L12 ScPt3 in Pm-3m by LAK -> formation energy -1.05 eV/atom [expt.: formation enthalpy -380 kJ/mol, or -0.98 eV/atom]
hcp Co in P63/mmc by OFR2 -> longitudinal speed of sound 6.47 km/s, transverse speed of sound 3.45 km/s, Debye temperature 523 K [expt.: longitudinal speed of sound 5.827 km/s (298 K), transverse speed of sound 3037 m/s (hcp, polycrystal), Debye temperature 445 K (low-temperature value)]
Na2SrGeS4 in R3c by HSE06 -> formation energy -1.29 eV/atom
tetragonal ZnF2 by r²SCAN+rVV10 (remark: the highest of several in any direction) -> LO phonon at Γ 517 cm⁻¹
pyrite FeS2 in Pa-3 by PET-OMat (a learned potential that was trained on PBE), at its own relaxed structure and not DFT's -> volume 13.0 Å³/atom [expt.: volume 13.25 Å³/atom (295 K, diffraction)]
C15 ScCo2 by vdW-DF2 -> formation energy -0.40 eV/atom [expt.: formation enthalpy -97.49 kJ/mol (powder, direct synthesis calorimetry)]
TlBiTe2 in R-3m by rVV10 -> formation energy -0.29 eV/atom
ErVO4 in I41/amd by r²SCANh (remark: 4f levels left out) -> theoretical band gap 4.25 eV